{"compound": "magnesium orthostannate", "space_group": "P-3m1", "method": "rigid-ion Morse (force field)", "minimum optical phonon frequency ω_min at the Γ point (imaginary modes negative) [cm⁻¹]": -143.8}
{"compound": "GaYN2", "space_group": "P3m1", "method": "PBE0@PBE", "calculated electronic band gap [eV]": 2.76}
{"compound": "Ba4Cr6WO16", "space_group": "Fmm2", "method": "r²SCAN", "calculated Eg sampled on the k-grid (possibly larger than the full-zone gap, set to 0 when less than 0.1 eV) [eV]": 0.61}
{"compound": "Hf2NbSc", "space_group": "Pmm2", "system": "(001) in-plane biaxial strain of -1%", "method": "PBEsol", "longest Nb–neighbour distance in the first coordination sphere [Å]": 3.167, "(001) out-of-plane strain [%]": 1.022}
{"compound": "hübnerite (manganese tungsten oxide)", "system": "magnetic moments reversed on every other (001) plane", "method": "PBE+U", "atomic volume [Å^3/atom]": 12.0, "experimental value": "MnWO4 (P2/c): volume = 11.58 Å³/atom (diffraction)"}
{"compound": "RbBi2", "space_group": "Fd-3m", "system": "+2% biaxial strain in the (001) plane, other dimensions held", "method": "PBEsol", "remark": "doubtful: the k-mesh, or the interpolation on it, may be too coarse", "average DOS within approximately ±0.2 eV of the Fermi level [states/eV per atom]": 0.666}
{"compound": "calcite LuBO3", "space_group": "R-3c", "system": "-1% biaxial strain in the (0001) plane", "method": "PBEsol", "calculated electronic band gap [eV]": 4.88}
{"compound": "Ag2Bi3", "space_group": "P-3m1", "method": "PBE+D3(BJ)", "B0 [GPa]": 62}